{"compound": "Sn2Si3Ge5", "space_group": "C2", "method": "HSE06@PBE", "calculated band gap [eV]": 0.96}
{"compound": "orthorhombic germanium selenide", "system": "two-dimensional (2D) nanosheet, layer count 2", "method": "HSE06@PBE", "calculated band gap [eV]": 1.51, "expt.": "GeSe (Pnma): band gap = 1.26 eV (nanostructure, 4 layers, diffuse reflectance)"}
{"compound": "rhombohedral GeBi₂Te₄", "space_group": "R3̄m", "system": "two-dimensional (2D) nanosheet, layer count 2", "method": "rev-vdW-DF2", "calculated band gap [eV]": 0.62, "expt.": "bulk GeBi2Te4 (trigonal, R-3m): band gap = 0.19 eV"}
{"compound": "orthorhombic TiAl₂", "space_group": "Cmcm", "system": "(001) face, 5.6 Å thick film", "method": "GGA-PBEsol", "calculated band gap [eV]": 0.00}
{"compound": "TaFe", "space_group": "Pm-3m", "method": "LDA", "calculated band gap [eV]": 0.00}
{"compound": "Zr6GaTe2", "space_group": "P-62m", "method": "GGA-PBE", "calculated band gap [eV]": 0.00}
{"compound": "orthorhombic zinc silicon nitride", "system": "(100) face, 7.9 Å thick film", "method": "LDA", "calculated band gap [eV]": 2.19}
{"compound": "monoclinic SnSi₃", "space_group": "C2/m", "method": "r²SCAN", "calculated band gap [eV]": 0.50}
{"compound": "W2Si3Ge", "space_group": "Amm2", "system": "(010) surface, 9.1 Å film", "method": "GGA-PBEsol", "calculated band gap [eV]": 0.00}
{"compound": "orthorhombic Si₂CGe", "space_group": "Pmn2₁", "system": "(100) face, 5.2 Å thick film", "method": "WC", "calculated band gap [eV]": 0.00}
{"compound": "hexagonal germania", "system": "(0001) face, 5.7 Å thick film", "method": "PBE+D3(BJ)", "calculated band gap [eV]": 1.89, "expt.": "bulk GeO2 (hexagonal, quartz type, P3121): band gap = 6.6 eV"}
{"compound": "monoclinic SiGe", "space_group": "C2/c", "system": "(100) face, 9.6 Å slab, dangling bonds saturated with H", "method": "HSE06@PBE", "calculated band gap [eV]": 1.68, "expt.": "Si0.5Ge0.5 (alloy, amorphous): optical gap = 1.45 eV (film, hydrogenated a-Si,Ge:H, about 50 at.% Ge, glow discharge, Tauc plot)"}
{"compound": "rhombohedral InGaC₃N₆", "space_group": "R3c", "method": "PBE+D4", "calculated band gap [eV]": 2.05}
{"compound": "rhombohedral Sb₂SeTe₂", "space_group": "R3̄m", "system": "two-dimensional (2D) nanosheet, 1-layer slab", "method": "r2SCAN+D4", "calculated band gap [eV]": 0.99, "expt.": "bulk Sb2SeTe2 (alloy, R-3m): band gap = 0.42 eV (98 K, FTIR)"}
{"compound": "orthorhombic CoCuGe₂", "space_group": "Pmn2₁", "system": "(100) face, 3.5 Å thick film", "method": "vdW-DF2", "calculated band gap [eV]": 0.00}
{"compound": "monoclinic GaInAlN₃", "space_group": "C2/m", "method": "HSE06@PBE", "calculated band gap [eV]": 2.56}
{"compound": "tetragonal MgCdTe₂", "space_group": "I4̄2d", "method": "r²SCAN", "calculated band gap [eV]": 2.18}
{"compound": "orthorhombic WMo₂Si₆", "space_group": "C222", "system": "(001) face, 19.7 Å thick film", "method": "PW91", "calculated band gap [eV]": 0.00}
{"compound": "AlN", "system": "(0001) film, about 15 Å thick", "method": "HSE06@PBE", "calculated band gap [eV]": 4.36}
{"compound": "monoclinic WMo₂S₆", "space_group": "Cm", "system": "two-dimensional (2D) nanosheet, layer count 3", "method": "optB88-vdW", "calculated band gap [eV]": 0.95}
{"compound": "Cu2O", "space_group": "Pn-3m", "system": "(111) surface, 7.4 Å film", "method": "vdW-DF2", "calculated band gap [eV]": 0.54, "expt.": "bulk Cu2O (cuprite, Pn-3m): band gap = 2.06 eV"}
{"compound": "monoclinic Sc₃InN₄", "space_group": "C2/m", "system": "(010) face, 8.0 Å thick film", "method": "GGA-PBEsol", "calculated band gap [eV]": 0.43}
{"compound": "trigonal CaCd₂As₂", "space_group": "P3̄m1", "method": "GLLB-SC", "calculated band gap [eV]": 0.76}
{"compound": "orthorhombic CaZnCu₄O₆", "space_group": "Pmm2", "method": "GGA-PBE", "calculated band gap [eV]": 0.00}